InGaO3 in R-3 | SevenNet-l3i5+D3(BJ) (machine-learned potential) | formation energy -1.76 eV/atom
hexagonal LaCl3 in P63/m, (0001) surface, 6.5 Å film | r2SCAN+D4 | ionization potential 7.09 eV
orthorhombic nickel monogermanide(100) slab in Pnma, 7.9 Å film | PET-OMat-S (machine-learned potential) | surface energy 1.63 J/m2
Cu2Mn in P-3m1 | LDA | volume 10.6 Å³/atom
FeNi(001) slab in C2/m, 4.3 Å film | PBEsol | mean distance to the nearest neighbour 2.344 Å | distance between the film's outermost nuclei 2.818 Å | shortest distance between two atoms 2.344 Å
In2PN in P-4m2 | PBE+D4 | highest zone-centre vibration of the computed cell 453.8 cm⁻¹
ε-Ag3Sn(100) slab, 9.6 Å film | CHGNet 0.3.0 (machine-learned potential) | surface energy 0.29 J/m2
Bi2Sb2Se3Te3 in Pm, sheet, 2 layers | HSE06@PBE | calculated smallest direct gap 0.668 eV
GaAl2N3, (010) film, about 14 Å thick ({110} on the underlying cubic axes), with Sc for the outermost Al | PBE | electron affinity 1.95 eV
GeSiW in I4mm | PBE (remark: doubtful: it includes the strain energy of another functional's geometry) | formation energy -0.09 eV/atom
InCr3O4Cl4 in Pmm2 | r2SCANh | magnetic moment 0.75 μB/atom
GeLi4O10Si3 in P1 | LAK (remark: doubtful: it includes the strain energy of another functional's geometry) | energy of mixing from Li2Si2O5 and Li2Ge2O5 in the Ccc2 structure 4.442 meV/atom
HfZrS4 in P2/m, sheet, 2 layers | r2SCAN | electron affinity 5.32 eV
LiTaO3 (lithium metatantalate) in Cmcm, (100)-oriented surface, 13.2 Å film | PBEsol | ionization potential 7.77 eV
ordered Zr0.25Hf0.75O2(010) slab in Cmmm, 10.4 Å film | PBE | electron affinity 4.19 eV
InI (indium monoiodide) in Cmcm, (100)-oriented surface, 9.5 Å film | PBE0@PBE | electron affinity 2.96 eV
GaB2N2As in Cm, (010) surface, 6.0 Å film | LDA (remark: doubtful: the cells may differ in a second way, such as a distortion that only some of them made, so their differences needn't come from the stated change) | electron affinity 4.00 eV
CeP2Rh2(100) slab in P4/nmm, 8.2 Å film | MS2 (remark: doubtful: it includes the strain energy of another functional's geometry) | surface energy 1.32 J/m2
Ba4Nb2O9 in P63/m, neutral barium vacancy (V_Ba) (site 3 of 3), 30-atom cell, from the pure elements | PBEsol | formation energy 8.73 eV
MgPbSe2 in R-3m, silver-on-magnesium substitution (Ag_Mg), 1 in 7 | PBEsol (remark: doubtful) | substitution energy 2.60 eV
FPSrZn(100) slab in P4/nmm, 8.1 Å film | PBE0@PBE | calculated smallest direct gap 2.731 eV
CoNiGeSi in P21, (100) surface, 9.2 Å film | r2SCAN | work function 4.78 eV
α-quartz silicon(IV) oxide(0001) slab in P3221, 9.1 Å film | HSE06@PBE | calculated smallest direct gap 5.703 eV [measured: bulk SiO2 (P42/mnm): optical gap 8.75 eV (single crystal, 290 K, optical absorption threshold)]
InS2Ta(11-20) slab in P-6m2, 6.6 Å film | PBE | work function 4.23 eV